| Crystal | Symmetry | Functional | Remark | Result | observed |
|---|---|---|---|---|---|
| NaCuSe2 | Pnnm | r²SCAN+rVV10 | - | BTE-calculated LTC along the a axis at 300 K using r2SCAN 1.29 W/(m·K); lattice thermal cond. κ$_{latt}$ ∥ b (T = 300 K, r2SCAN, Boltzmann eq.) 1.82 W/(m·K); κ$_L$,c(300 K) from DFT (r2SCAN) + phonon BTE 7.44 W/(m·K); phonon mean free path at which the normalized cumulative κ$_L$ reaches 0.5 (BTE with r2SCAN, T = 300 K) 14.7 nm; average lattice thermal conductivity κ$_L$ at 300 K without isotope scattering (Boltzmann transport equation, r2SCAN) 3.56 W/(m·K); proportion of heat-carrying phonon scattering due to four-phonon interactions in an r2SCAN BTE calculation at 300 K 12.7 % | - |
| theta-Al2O3 | C2/m | r2SCAN meta-GGA | - | BTE-calculated LTC along the a axis at 300 K using r2SCAN 28.56 W/(m·K); lattice thermal cond. κ$_{latt}$ ∥ b (T = 300 K, r2SCAN, Boltzmann eq.) 50.67 W/(m·K); κ$_L$,c(300 K) from DFT (r2SCAN) + phonon BTE 34.52 W/(m·K); phonon mean free path at which the normalized cumulative κ$_L$ reaches 0.5 (BTE with r2SCAN, T = 300 K) 52.4 nm; average lattice thermal conductivity κ$_L$ at 300 K without isotope scattering (Boltzmann transport equation, r2SCAN) 38.24 W/(m·K); proportion of heat-carrying phonon scattering due to four-phonon interactions in an r2SCAN BTE calculation at 300 K 3.4 % | Al2O3 (corundum, R-3c): thermal conductivity = 0.3 W/(cm K) (in the basal plane, 298 K); Al2O3 (sapphire, R-3c): thermal conductivity = 0.4 W/(cm K) (single crystal, along c, 300 K) |
| InCu$_2$Te$_3$ | Cc | r²SCAN+rVV10 | without scattering by electrons; metallic, and in good metals electrons carry most of the heat; the lattice part leaves out scattering by electrons, so may be too high | BTE-calculated LTC along the a axis at 300 K using r2SCAN 8.59 W/(m·K); lattice thermal cond. κ$_{latt}$ ∥ b (T = 300 K, r2SCAN, Boltzmann eq.) 8.21 W/(m·K); κ$_L$,c(300 K) from DFT (r2SCAN) + phonon BTE 8.44 W/(m·K); average lattice thermal conductivity κ$_L$ at 300 K without isotope scattering (Boltzmann transport equation, r2SCAN) 8.51 W/(m·K); r2SCAN-BTE phonon thermal conductivity at 300 K, maximised over all directions 8.59 W/(m·K) | - |
| K2Mg2O3 | P21/c | r2SCAN meta-GGA | - | BTE-calculated LTC along the a axis at 300 K using r2SCAN 6.31 W/(m·K); lattice thermal cond. κ$_{latt}$ ∥ b (T = 300 K, r2SCAN, Boltzmann eq.) 5.00 W/(m·K); κ$_L$,c(300 K) from DFT (r2SCAN) + phonon BTE 4.98 W/(m·K); phonon mean free path at which the normalized cumulative κ$_L$ reaches 0.5 (BTE with r2SCAN, T = 300 K) 23.9 nm; average lattice thermal conductivity κ$_L$ at 300 K without isotope scattering (Boltzmann transport equation, r2SCAN) 5.50 W/(m·K); proportion of heat-carrying phonon scattering due to four-phonon interactions in an r2SCAN BTE calculation at 300 K 9.3 % | - |
| BeZn$_3$S$_4$ | R3m | r2SCAN meta-GGA | - | BTE-calculated LTC along the a axis at 300 K using r2SCAN 19.30 W/(m·K); lattice thermal cond. κ$_{latt}$ ∥ b (T = 300 K, r2SCAN, Boltzmann eq.) 19.30 W/(m·K); κ$_L$,c(300 K) from DFT (r2SCAN) + phonon BTE 16.86 W/(m·K); phonon mean free path at which the normalized cumulative κ$_L$ reaches 0.5 (BTE with r2SCAN, T = 300 K) 157.8 nm; average lattice thermal conductivity κ$_L$ at 300 K without isotope scattering (Boltzmann transport equation, r2SCAN) 19.77 W/(m·K); proportion of heat-carrying phonon scattering due to four-phonon interactions in an r2SCAN BTE calculation at 300 K 10.7 % | - |
| Y2O2(O2) | C2/m | r2SCAN meta-GGA | - | BTE-calculated LTC along the a axis at 300 K using r2SCAN 18.07 W/(m·K); lattice thermal cond. κ$_{latt}$ ∥ b (T = 300 K, r2SCAN, Boltzmann eq.) 18.31 W/(m·K); κ$_L$,c(300 K) from DFT (r2SCAN) + phonon BTE 15.87 W/(m·K); phonon mean free path at which the normalized cumulative κ$_L$ reaches 0.5 (BTE with r2SCAN, T = 300 K) 42.5 nm; average lattice thermal conductivity κ$_L$ at 300 K without isotope scattering (Boltzmann transport equation, r2SCAN) 17.52 W/(m·K); proportion of heat-carrying phonon scattering due to four-phonon interactions in an r2SCAN BTE calculation at 300 K 3.0 % | - |
| NiMg$_3$O$_4$ | Pm$\bar{3}$m | r2SCAN meta-GGA | without scattering by spins | BTE-calculated LTC along the a axis at 300 K using r2SCAN 39.25 W/(m·K); lattice thermal cond. κ$_{latt}$ ∥ b (T = 300 K, r2SCAN, Boltzmann eq.) 39.25 W/(m·K); κ$_L$,c(300 K) from DFT (r2SCAN) + phonon BTE 39.25 W/(m·K); average lattice thermal conductivity κ$_L$ at 300 K without isotope scattering (Boltzmann transport equation, r2SCAN) 41.55 W/(m·K); r2SCAN-BTE phonon thermal conductivity at 300 K, maximised over all directions 39.25 W/(m·K) | - |
| Na5InS4 | P21/m | r²SCAN+rVV10 | - | BTE-calculated LTC along the a axis at 300 K using r2SCAN 1.05 W/(m·K); lattice thermal cond. κ$_{latt}$ ∥ b (T = 300 K, r2SCAN, Boltzmann eq.) 1.12 W/(m·K); κ$_L$,c(300 K) from DFT (r2SCAN) + phonon BTE 1.00 W/(m·K); phonon mean free path at which the normalized cumulative κ$_L$ reaches 0.5 (BTE with r2SCAN, T = 300 K) 12.3 nm; average lattice thermal conductivity κ$_L$ at 300 K without isotope scattering (Boltzmann transport equation, r2SCAN) 1.06 W/(m·K); proportion of heat-carrying phonon scattering due to four-phonon interactions in an r2SCAN BTE calculation at 300 K 14.8 % | - |
| Dy2TeS2 | Immm | r2SCAN meta-GGA | - | BTE-calculated LTC along the a axis at 300 K using r2SCAN 5.71 W/(m·K); lattice thermal cond. κ$_{latt}$ ∥ b (T = 300 K, r2SCAN, Boltzmann eq.) 4.98 W/(m·K); κ$_L$,c(300 K) from DFT (r2SCAN) + phonon BTE 2.88 W/(m·K); phonon mean free path at which the normalized cumulative κ$_L$ reaches 0.5 (BTE with r2SCAN, T = 300 K) 22.5 nm; average lattice thermal conductivity κ$_L$ at 300 K without isotope scattering (Boltzmann transport equation, r2SCAN) 4.57 W/(m·K); 4-phonon to total scattering rate ratio τ$_{4ph}$⁻¹/τ$_{tot}$⁻¹ for heat-carrying modes at 300 K (r2SCAN) 22.7 % | - |
| RhZr$_3$O | Cmcm | r2SCAN meta-GGA | without scattering by electrons; metallic, and in good metals electrons carry most of the heat; the lattice part leaves out scattering by electrons, so may be too high | BTE-calculated LTC along the a axis at 300 K using r2SCAN 5.00 W/(m·K); lattice thermal cond. κ$_{latt}$ ∥ b (T = 300 K, r2SCAN, Boltzmann eq.) 3.37 W/(m·K); κ$_L$,c(300 K) from DFT (r2SCAN) + phonon BTE 4.58 W/(m·K); average lattice thermal conductivity κ$_L$ at 300 K without isotope scattering (Boltzmann transport equation, r2SCAN) 4.38 W/(m·K); r2SCAN-BTE phonon thermal conductivity at 300 K, maximised over all directions 5.00 W/(m·K) | - |
| Zr$_3$GeO$_8$ | I$\bar{4}$2m | r2SCAN meta-GGA | - | BTE-calculated LTC along the a axis at 300 K using r2SCAN 4.87 W/(m·K); lattice thermal cond. κ$_{latt}$ ∥ b (T = 300 K, r2SCAN, Boltzmann eq.) 4.87 W/(m·K); κ$_L$,c(300 K) from DFT (r2SCAN) + phonon BTE 3.82 W/(m·K); phonon mean free path at which the normalized cumulative κ$_L$ reaches 0.5 (BTE with r2SCAN, T = 300 K) 9.6 nm; average lattice thermal conductivity κ$_L$ at 300 K without isotope scattering (Boltzmann transport equation, r2SCAN) 4.55 W/(m·K); proportion of heat-carrying phonon scattering due to four-phonon interactions in an r2SCAN BTE calculation at 300 K 9.3 % | - |
| ordered Hf$_{0.5}$Ti$_{0.5}$O$_2$ | P2$_1$2$_1$2 | r2SCAN meta-GGA | - | BTE-calculated LTC along the a axis at 300 K using r2SCAN 5.02 W/(m·K); lattice thermal cond. κ$_{latt}$ ∥ b (T = 300 K, r2SCAN, Boltzmann eq.) 6.32 W/(m·K); κ$_L$,c(300 K) from DFT (r2SCAN) + phonon BTE 3.41 W/(m·K); phonon mean free path at which the normalized cumulative κ$_L$ reaches 0.5 (BTE with r2SCAN, T = 300 K) 33.3 nm; average lattice thermal conductivity κ$_L$ at 300 K without isotope scattering (Boltzmann transport equation, r2SCAN) 4.93 W/(m·K); proportion of heat-carrying phonon scattering due to four-phonon interactions in an r2SCAN BTE calculation at 300 K 8.0 % | - |
| alpha-VNaO$_3$ | - | r2SCAN meta-GGA | - | BTE-calculated LTC along the a axis at 300 K using r2SCAN 1.24 W/(m·K); lattice thermal cond. κ$_{latt}$ ∥ b (T = 300 K, r2SCAN, Boltzmann eq.) 0.98 W/(m·K); κ$_L$,c(300 K) from DFT (r2SCAN) + phonon BTE 2.65 W/(m·K); phonon mean free path at which the normalized cumulative κ$_L$ reaches 0.5 (BTE with r2SCAN, T = 300 K) 2.8 nm; average lattice thermal conductivity κ$_L$ at 300 K without isotope scattering (Boltzmann transport equation, r2SCAN) 1.55 W/(m·K); proportion of heat-carrying phonon scattering due to four-phonon interactions in an r2SCAN BTE calculation at 300 K 35.4 % | - |
| ordered Cd$_{0.75}$Zn$_{0.25}$S | P$\bar{4}$3m | r2SCAN meta-GGA | - | BTE-calculated LTC along the a axis at 300 K using r2SCAN 10.59 W/(m·K); lattice thermal cond. κ$_{latt}$ ∥ b (T = 300 K, r2SCAN, Boltzmann eq.) 10.59 W/(m·K); κ$_L$,c(300 K) from DFT (r2SCAN) + phonon BTE 10.59 W/(m·K); phonon mean free path at which the normalized cumulative κ$_L$ reaches 0.5 (BTE with r2SCAN, T = 300 K) 138.6 nm; average lattice thermal conductivity κ$_L$ at 300 K without isotope scattering (Boltzmann transport equation, r2SCAN) 11.09 W/(m·K); proportion of heat-carrying phonon scattering due to four-phonon interactions in an r2SCAN BTE calculation at 300 K 28.0 % | - |
| Li2HgSiO4 | I-42m | r2SCAN meta-GGA | - | BTE-calculated LTC along the a axis at 300 K using r2SCAN 4.77 W/(m·K); lattice thermal cond. κ$_{latt}$ ∥ b (T = 300 K, r2SCAN, Boltzmann eq.) 4.77 W/(m·K); κ$_L$,c(300 K) from DFT (r2SCAN) + phonon BTE 3.08 W/(m·K); phonon mean free path at which the normalized cumulative κ$_L$ reaches 0.5 (BTE with r2SCAN, T = 300 K) 7.6 nm; average lattice thermal conductivity κ$_L$ at 300 K without isotope scattering (Boltzmann transport equation, r2SCAN) 4.24 W/(m·K); proportion of heat-carrying phonon scattering due to four-phonon interactions in an r2SCAN BTE calculation at 300 K 17.9 % | - |
| NbFeTe$_3$ | P2$_1$/m | r²SCAN+rVV10 | without scattering by spins | BTE-calculated LTC along the a axis at 300 K using r2SCAN 1.61 W/(m·K); lattice thermal cond. κ$_{latt}$ ∥ b (T = 300 K, r2SCAN, Boltzmann eq.) 7.46 W/(m·K); κ$_L$,c(300 K) from DFT (r2SCAN) + phonon BTE 4.47 W/(m·K); average lattice thermal conductivity κ$_L$ at 300 K without isotope scattering (Boltzmann transport equation, r2SCAN) 4.37 W/(m·K); highest directional κ$_L$ at 300 K (r2SCAN+vdW) 7.5 W/(m·K) | - |
| Al$_2$Mg$_2$Se$_5$ | P$\bar{3}$m1 | r²SCAN+rVV10 | - | BTE-calculated LTC along the a axis at 300 K using r2SCAN 8.35 W/(m·K); lattice thermal cond. κ$_{latt}$ ∥ b (T = 300 K, r2SCAN, Boltzmann eq.) 8.35 W/(m·K); κ$_L$,c(300 K) from DFT (r2SCAN) + phonon BTE 1.07 W/(m·K); phonon mean free path at which the normalized cumulative κ$_L$ reaches 0.5 (BTE with r2SCAN, T = 300 K) 29.2 nm; average lattice thermal conductivity κ$_L$ at 300 K without isotope scattering (Boltzmann transport equation, r2SCAN) 6.15 W/(m·K); proportion of heat-carrying phonon scattering due to four-phonon interactions in an r2SCAN BTE calculation at 300 K 7.7 % | - |
| ZnInSbSe | R3m | r²SCAN+rVV10 | without scattering by electrons | BTE-calculated LTC along the a axis at 300 K using r2SCAN 3.77 W/(m·K); lattice thermal cond. κ$_{latt}$ ∥ b (T = 300 K, r2SCAN, Boltzmann eq.) 3.77 W/(m·K); κ$_L$,c(300 K) from DFT (r2SCAN) + phonon BTE 3.79 W/(m·K); average lattice thermal conductivity κ$_L$ at 300 K without isotope scattering (Boltzmann transport equation, r2SCAN) 3.80 W/(m·K); r2SCAN-BTE phonon thermal conductivity at 300 K, maximised over all directions 3.79 W/(m·K) | - |
| Hf$_2$Ce$_5$O$_{12}$ | C2/m | r2SCAN meta-GGA | without scattering by electrons or spins | BTE-calculated LTC along the a axis at 300 K using r2SCAN 4.13 W/(m·K); lattice thermal cond. κ$_{latt}$ ∥ b (T = 300 K, r2SCAN, Boltzmann eq.) 5.73 W/(m·K); κ$_L$,c(300 K) from DFT (r2SCAN) + phonon BTE 4.23 W/(m·K); average lattice thermal conductivity κ$_L$ at 300 K without isotope scattering (Boltzmann transport equation, r2SCAN) 4.70 W/(m·K); r2SCAN-BTE phonon thermal conductivity at 300 K, maximised over all directions 5.73 W/(m·K) | - |
| Th$_4$CuSe$_3$ | I4/mmm | r²SCAN+rVV10 | without scattering by electrons; metallic, and in good metals electrons carry most of the heat; the lattice part leaves out scattering by electrons, so may be too high | BTE-calculated LTC along the a axis at 300 K using r2SCAN 26.86 W/(m·K); lattice thermal cond. κ$_{latt}$ ∥ b (T = 300 K, r2SCAN, Boltzmann eq.) 26.86 W/(m·K); κ$_L$,c(300 K) from DFT (r2SCAN) + phonon BTE 14.65 W/(m·K); average lattice thermal conductivity κ$_L$ at 300 K without isotope scattering (Boltzmann transport equation, r2SCAN) 22.97 W/(m·K); r2SCAN-BTE phonon thermal conductivity at 300 K, maximised over all directions 26.86 W/(m·K) | - |
| GaLa$_3$Te$_2$ | Fddd | r2SCAN meta-GGA | without scattering by electrons; metallic, and in good metals electrons carry most of the heat; the lattice part leaves out scattering by electrons, so may be too high | BTE-calculated LTC along the a axis at 300 K using r2SCAN 8.78 W/(m·K); lattice thermal cond. κ$_{latt}$ ∥ b (T = 300 K, r2SCAN, Boltzmann eq.) 9.20 W/(m·K); κ$_L$,c(300 K) from DFT (r2SCAN) + phonon BTE 7.47 W/(m·K); average lattice thermal conductivity κ$_L$ at 300 K without isotope scattering (Boltzmann transport equation, r2SCAN) 8.61 W/(m·K); r2SCAN-BTE phonon thermal conductivity at 300 K, maximised over all directions 9.20 W/(m·K) | - |
| SnZrSe$_4$ | Imm2 | r²SCAN+rVV10 | - | BTE-calculated LTC along the a axis at 300 K using r2SCAN 5.23 W/(m·K); lattice thermal cond. κ$_{latt}$ ∥ b (T = 300 K, r2SCAN, Boltzmann eq.) 3.11 W/(m·K); κ$_L$,c(300 K) from DFT (r2SCAN) + phonon BTE 0.86 W/(m·K); phonon mean free path at which the normalized cumulative κ$_L$ reaches 0.5 (BTE with r2SCAN, T = 300 K) 29.7 nm; average lattice thermal conductivity κ$_L$ at 300 K without isotope scattering (Boltzmann transport equation, r2SCAN) 3.10 W/(m·K); proportion of heat-carrying phonon scattering due to four-phonon interactions in an r2SCAN BTE calculation at 300 K 10.9 % | - |
| URbO$_3$ | Pm$\bar{3}$m | r²SCAN+rVV10 | without scattering by spins | BTE-calculated LTC along the a axis at 300 K using r2SCAN 9.47 W/(m·K); lattice thermal cond. κ$_{latt}$ ∥ b (T = 300 K, r2SCAN, Boltzmann eq.) 9.47 W/(m·K); κ$_L$,c(300 K) from DFT (r2SCAN) + phonon BTE 9.47 W/(m·K); average lattice thermal conductivity κ$_L$ at 300 K without isotope scattering (Boltzmann transport equation, r2SCAN) 9.52 W/(m·K); r2SCAN-BTE phonon thermal conductivity at 300 K, maximised over all directions 9.47 W/(m·K) | - |
| In$_3$AsSe$_3$ | Cm | r²SCAN+rVV10 | - | BTE-calculated LTC along the a axis at 300 K using r2SCAN 1.88 W/(m·K); lattice thermal cond. κ$_{latt}$ ∥ b (T = 300 K, r2SCAN, Boltzmann eq.) 3.46 W/(m·K); κ$_L$,c(300 K) from DFT (r2SCAN) + phonon BTE 1.72 W/(m·K); phonon mean free path at which the normalized cumulative κ$_L$ reaches 0.5 (BTE with r2SCAN, T = 300 K) 21.5 nm; average lattice thermal conductivity κ$_L$ at 300 K without isotope scattering (Boltzmann transport equation, r2SCAN) 2.35 W/(m·K); proportion of heat-carrying phonon scattering due to four-phonon interactions in an r2SCAN BTE calculation at 300 K 34.1 % | - |
| Zn5In2S8 | I-4m2 | r2SCAN meta-GGA | - | BTE-calculated LTC along the a axis at 300 K using r2SCAN 9.65 W/(m·K); lattice thermal cond. κ$_{latt}$ ∥ b (T = 300 K, r2SCAN, Boltzmann eq.) 9.65 W/(m·K); κ$_L$,c(300 K) from DFT (r2SCAN) + phonon BTE 10.39 W/(m·K); phonon mean free path at which the normalized cumulative κ$_L$ reaches 0.5 (BTE with r2SCAN, T = 300 K) 153.1 nm; average lattice thermal conductivity κ$_L$ at 300 K without isotope scattering (Boltzmann transport equation, r2SCAN) 10.09 W/(m·K); proportion of heat-carrying phonon scattering due to four-phonon interactions in an r2SCAN BTE calculation at 300 K 10.5 % | - |
| zinc-blende BeSe | F-43m | r2SCAN meta-GGA | - | BTE-calculated LTC along the a axis at 300 K using r2SCAN 100.14 W/(m·K); lattice thermal cond. κ$_{latt}$ ∥ b (T = 300 K, r2SCAN, Boltzmann eq.) 100.14 W/(m·K); κ$_L$,c(300 K) from DFT (r2SCAN) + phonon BTE 100.14 W/(m·K); phonon mean free path at which the normalized cumulative κ$_L$ reaches 0.5 (BTE with r2SCAN, T = 300 K) 124.2 nm; average lattice thermal conductivity κ$_L$ at 300 K without isotope scattering (Boltzmann transport equation, r2SCAN) 239.89 W/(m·K); proportion of heat-carrying phonon scattering due to four-phonon interactions in an r2SCAN BTE calculation at 300 K 8.0 % | - |
| CrY$_2$SbO$_7$ | Imma | r2SCAN meta-GGA | without scattering by spins | BTE-calculated LTC along the a axis at 300 K using r2SCAN 3.46 W/(m·K); lattice thermal cond. κ$_{latt}$ ∥ b (T = 300 K, r2SCAN, Boltzmann eq.) 4.18 W/(m·K); κ$_L$,c(300 K) from DFT (r2SCAN) + phonon BTE 4.19 W/(m·K); average lattice thermal conductivity κ$_L$ at 300 K without isotope scattering (Boltzmann transport equation, r2SCAN) 3.94 W/(m·K); r2SCAN-BTE phonon thermal conductivity at 300 K, maximised over all directions 4.19 W/(m·K) | - |
| B20 RuSi | - | r2SCAN meta-GGA | - | BTE-calculated LTC along the a axis at 300 K using r2SCAN 16.02 W/(m·K); lattice thermal cond. κ$_{latt}$ ∥ b (T = 300 K, r2SCAN, Boltzmann eq.) 16.02 W/(m·K); κ$_L$,c(300 K) from DFT (r2SCAN) + phonon BTE 16.02 W/(m·K); phonon mean free path at which the normalized cumulative κ$_L$ reaches 0.5 (BTE with r2SCAN, T = 300 K) 71.4 nm; average lattice thermal conductivity κ$_L$ at 300 K without isotope scattering (Boltzmann transport equation, r2SCAN) 16.69 W/(m·K); proportion of heat-carrying phonon scattering due to four-phonon interactions in an r2SCAN BTE calculation at 300 K 3.6 % | - |
| NbRhO$_4$ | C2/m | r2SCAN meta-GGA | - | BTE-calculated LTC along the a axis at 300 K using r2SCAN 18.36 W/(m·K); lattice thermal cond. κ$_{latt}$ ∥ b (T = 300 K, r2SCAN, Boltzmann eq.) 27.63 W/(m·K); κ$_L$,c(300 K) from DFT (r2SCAN) + phonon BTE 19.29 W/(m·K); phonon mean free path at which the normalized cumulative κ$_L$ reaches 0.5 (BTE with r2SCAN, T = 300 K) 87.3 nm; average lattice thermal conductivity κ$_L$ at 300 K without isotope scattering (Boltzmann transport equation, r2SCAN) 21.73 W/(m·K); proportion of heat-carrying phonon scattering due to four-phonon interactions in an r2SCAN BTE calculation at 300 K 3.5 % | - |
| B-type Sc$_2$O$_3$ | - | r2SCAN meta-GGA | - | BTE-calculated LTC along the a axis at 300 K using r2SCAN 5.25 W/(m·K); lattice thermal cond. κ$_{latt}$ ∥ b (T = 300 K, r2SCAN, Boltzmann eq.) 7.79 W/(m·K); κ$_L$,c(300 K) from DFT (r2SCAN) + phonon BTE 5.10 W/(m·K); phonon mean free path at which the normalized cumulative κ$_L$ reaches 0.5 (BTE with r2SCAN, T = 300 K) 15.0 nm; average lattice thermal conductivity κ$_L$ at 300 K without isotope scattering (Boltzmann transport equation, r2SCAN) 6.05 W/(m·K); proportion of heat-carrying phonon scattering due to four-phonon interactions in an r2SCAN BTE calculation at 300 K 10.2 % | Sc2O3 (Ia-3): thermal conductivity = 17 W/(m K) (polycrystal, 300 K); Sc2O3 (bixbyite, Ia-3): thermal conductivity = 16.5 W/(m K) (303 K, undoped) |
| 2H-SiC | P63mc | r2SCAN meta-GGA | - | BTE-calculated LTC along the a axis at 300 K using r2SCAN 501.60 W/(m·K); lattice thermal cond. κ$_{latt}$ ∥ b (T = 300 K, r2SCAN, Boltzmann eq.) 501.60 W/(m·K); κ$_L$,c(300 K) from DFT (r2SCAN) + phonon BTE 428.99 W/(m·K); phonon mean free path at which the normalized cumulative κ$_L$ reaches 0.5 (BTE with r2SCAN, T = 300 K) 950.9 nm; average lattice thermal conductivity κ$_L$ at 300 K without isotope scattering (Boltzmann transport equation, r2SCAN) 537.84 W/(m·K); proportion of heat-carrying phonon scattering due to four-phonon interactions in an r2SCAN BTE calculation at 300 K 1.2 % | SiC (4H, P63mc): thermal conductivity = 345 W/(m K) (single crystal, along c, 300 K, semi-insulating); SiC (α, P63mc): thermal conductivity = 490 W/(m K) (in the basal plane) |
| NaAlH4 | I41/a | r2SCAN meta-GGA | - | BTE-calculated LTC along the a axis at 300 K using r2SCAN 3.10 W/(m·K); lattice thermal cond. κ$_{latt}$ ∥ b (T = 300 K, r2SCAN, Boltzmann eq.) 3.10 W/(m·K); κ$_L$,c(300 K) from DFT (r2SCAN) + phonon BTE 2.48 W/(m·K); phonon mean free path at which the normalized cumulative κ$_L$ reaches 0.5 (BTE with r2SCAN, T = 300 K) 6.7 nm; average lattice thermal conductivity κ$_L$ at 300 K without isotope scattering (Boltzmann transport equation, r2SCAN) 2.90 W/(m·K); proportion of heat-carrying phonon scattering due to four-phonon interactions in an r2SCAN BTE calculation at 300 K 20.0 % | - |